We ran HSE06 on BiSF (Pnma) and found that its calculated E_gap is 2.0 eV. We ran r²SCAN on Sr₂CdZn₃O₆ (P1) and found that its calculated minimum vertical gap between the valence and conduction bands is 1.80 eV. When TbNi₂CuSi₆ (Cmcm) is calculated with r²SCAN, the cell volume per atom is 14 Å³ per atom. We ran r²SCAN on B2 NaCl (Pm3̄m) (remark: without LO-TO splitting) and found that its maximum zone-center phonon frequency (no LO-TO splitting) is 95 cm⁻¹. In the lab, NaCl (Fm-3m) shows a highest zone-centre phonon of 164 cm⁻¹ (film, far-infrared transmission). When BiCrS₃ (R3c) is calculated with r²SCAN+rVV10, the cell volume per atom is 21 Å³ per atom. We ran PBEsol, Reuss's bound at 300 K on Au4Hg2Tl (R-3m) and found that its PBEsol Reuss bulk modulus KR at 300 K is 68 GPa. We ran r²SCAN+rVV10, from the Fermi surface on ScCu2Si2 (I4/mmm) and found that its average unscreened plasma frequency is 4.57 eV. When ZrZnInAl (Pmmm) (element: Zr) is calculated with PBEsol, harmonic, the lowest zone-centre optic phonon wavenumber calculated with PBEsol (negative when imaginary) is 124 cm⁻¹, the ω_max(Γ) (PBEsol, no NAC) is 304 cm⁻¹, the lowest phonon frequency at cell-doubling q-points (PBEsol, negative if imaginary) is 46 cm⁻¹, the PBEsol frequency of the most unstable phonon mode (negative, or 0 if no mode is unstable) is 0 cm⁻¹, the PBEsol highest phonon frequency ω_max is 316 cm⁻¹ and the average phonon frequency (PBEsol) is 168 cm⁻¹. We ran PBEsol on TiAl3-type HfGa₃ and found that its 300 K nanowire resistivity for a square cross section 8 nm on a side is 28.9 μΩ cm. We ran r²SCAN on SrCaH₂Br₂ (P4mm) and found that its cell volume per atom is 21 Å³ per atom. When CaHg6Cl8 (R-3) is calculated with r²SCAN+rVV10, the calculated E_gap is 2.9 eV. We ran r²SCAN+rVV10 on BiHF6 (P-1) and found that its max ν_NQR(²⁰⁹Bi) is 124.8 MHz. When In(NH₃)₂F₃ (C2/m) is calculated with r²SCAN+rVV10, the cell volume per atom is 9 Å³ per atom. When NaCa₃N (P3m1) is calculated with PBEsol, the crystal density is 1.82 g/cm3 and the DOS at the Fermi level is 0.50 per eV per atom. We ran r²SCAN+rVV10 on ZnC₄O₄ (I4̄) and found that its formation energy from the elements is -0.7 eV atom⁻¹. When In₃CrO₆ (P1) is calculated with r²SCAN+U, the formation energy from the elements is -2.0 eV atom⁻¹.